Simulation summary

We ran WC on NiRuCoAl (Pmmm) and found that its average DOS within approximately ±0.2 eV of the Fermi level is 1.060 states/eV per atom, its mean carrier speed at the Fermi energy is 2.221 10⁵ m/s, its DOS spin polarization near EF is -50.44 % and its maximum spin magnetic moment on a single atom is 1.704 μ_B.

When AlAuAg3 (Cm) is calculated with PBEsol, the mean separation ⟨d⟩ between gold and its 12 closest neighbors is 2.877 Å and the mean separation ⟨d⟩ between silver and its 12 closest neighbors is 2.890 Å.

We ran HSE06 on CuHfSi2 (P4/nmm) ((001) biaxial strain, ε = +1.2%) and found that its lowest zone-center optical phonon frequency (negative if imaginary) is 106.0 cm-1.

We ran PBEsol on PbCdCu2S2Te2 (Fmm2) (pressurized to 2 GPa) (remark: without LO-TO splitting) and found that its highest Γ-point phonon frequency is 286 cm-1.

When InCdZnPN4 (Pc) is calculated with r²SCAN+D4, the effective mass of electrons is 0.23 m₀.

We ran HSE12 on 4H-ZnS (uniaxial strain ε = -2% along [11-20]) and found that its calculated band-gap energy is 3.74 eV. When unstrained ZnS (4H, P63mc) is measured, the band gap is 3.85 eV.

When CrB-type ZrSi (uniaxial strain ε = -1.2% along [010]) is calculated with HSE06 (remark: doubtful), the mean carrier speed at the Fermi energy is 5.577 10⁵ m/s.

When Sc2GeSe (R-3m) (+1.12% shear strain between [0001] and [1-100]) is calculated with PBEsol, the average DOS within approximately ±0.2 eV of the Fermi level is 0.247 states/eV per atom, the mean carrier speed at the Fermi energy is 5.107 10⁵ m/s, the E_strained − E_unstrained is 0.542 meV atom⁻¹ and the tangential stress is 0.773 GPa.

We ran WC on HgZnNi2Pt8 (I4/mmm) and found that its net magnetic moment μ is 0.24 Bohr magnetons per atom.

We ran r2SCAN on AlIr2TaSr (I-4m2) and found that its ΔHf is -0.67 eV/atom.

When ZnCd3Ca (I4mm) is calculated with PBEsol, the mean atomic volume is 22.7 A^3/atom.

When LuAg2GaS4 (I-4) is calculated with HSE12s, the single-crystal elastic constant C13 is 51.94 GPa, the single-crystal elastic constant C33 is 75.15 GPa, the single-crystal elastic constant C44 is 18.37 GPa, the Hill-averaged Poisson ratio is 0.382, the polycrystalline longitudinal sound velocity is 3.879 km/s and the polycrystalline shear wave velocity is 1.694 km/s.

We ran LDA on NaRbTe (P4/nmm) and found that its calculated band-gap energy is 1.67 eV.

We ran PBEsol on TiSi3C4 (Pmm2) (+1% biaxial strain in the (001) plane) and found that its mean atomic volume is 11.1 A^3/atom.

We ran PBEsol on Au2Ga2Se3S (Cm) and found that its static dielectric constant ε0 is 10.7.

When Sc4GaN5 (R-3m) is calculated with HSE06, the calculated direct gap Eg,dir is 2.467 eV, the hole conductivity effective mass (directional harmonic mean) is 0.639 m₀, the GH is 139.6 GPa, the Hill Young's modulus EH is 346.0 GPa, the single-crystal elastic constant C11 is 444.0 GPa and the single-crystal elastic constant C12 is 128.3 GPa.

We ran PBEsol on Hg3Mg2Te5 (I-4m2) and found that its calculated band-gap energy is 0.29 eV.

We ran HSE06 on ScMnAsO (P4/nmm) (-0.5% biaxial strain in the (001) plane) (remark: doubtful; without LO-TO splitting) and found that its highest Γ-point phonon frequency is 499 cm-1.

We ran HSEsol on Ta3W2Ru (P4/mmm) (remark: without LO-TO splitting) and found that its highest Γ-point phonon frequency is 232 cm-1.

When WCr2 (Fmmm) is calculated with LAK, the average DOS within approximately ±0.4 eV of the Fermi level is 0.562 states/eV per atom.

We ran PBEsol on AlCo2Mn (Fm-3m) ((111) biaxial strain, ε = -1.2%) (remark: without LO-TO splitting) and found that its highest Γ-point phonon frequency is 376 cm-1.

When cubic Na3Sb (uniaxial strain ε = +1% along [001]) is calculated with TPSS, the E_strained − E_unstrained is 0.035 meV atom⁻¹ and the σ_uniaxial (tensile > 0) is 0.106 GPa.

When TiNbN (P4/nmm) is calculated with BEEF-vdW, the average DOS within approximately ±0.4 eV of the Fermi level is 0.598 states/eV per atom.

We ran WC on chalcopyrite MgSiN2 (I-42d) (+4.5% uniaxial strain along [110]) and found that its calculated band-gap energy is 3.48 eV. In the lab, unstrained MgSiN2 (wurtzite-type superstructure, orthorhombic, Pna21) shows a band gap of 5.6 eV (powder, X-ray absorption and emission spectroscopy).

We ran r2SCAN on Ba3S2Te (P-3m1) and found that its ΔHf is -2.30 eV/atom.

We ran r²SCAN+rVV10 on Cd4MgO5 (I4/m) ((100) biaxial strain, ε = -2%) and found that its calculated direct gap Eg,dir is 1.800 eV.

We ran LDA on GaBi3Se6 (R3m) and found that its ΔHf is -0.35 eV/atom.

When BaSeS (Cmcm) is calculated with PBEsol (remark: doubtful: it includes the strain energy of another functional's geometry), the ΔHf is -1.37 eV/atom.

We ran LDA on InPdZr6 (Pm-3) and found that its average DOS within approximately ±0.2 eV of the Fermi level is 1.117 states/eV per atom.

We ran PBEsol on V2MgO6 (C2/m) and found that its lowest zone-center optical phonon frequency (negative if imaginary) is 94.58 cm-1.

We ran PET-OMAD-S (machine-learned potential) on Hg4Mg3S5Se2 (R3m) and found that its mean atomic volume is 25.1 A^3/atom.

When Ga3RuMg2 (R-3m) ((0001) biaxial strain, ε = -3%) is calculated with WC, the average DOS within approximately ±0.2 eV of the Fermi level is 0.366 states/eV per atom, the E_strained − E_unstrained is 18.32 meV atom⁻¹ and the mean biaxial stress (tension positive) is -6.247 GPa.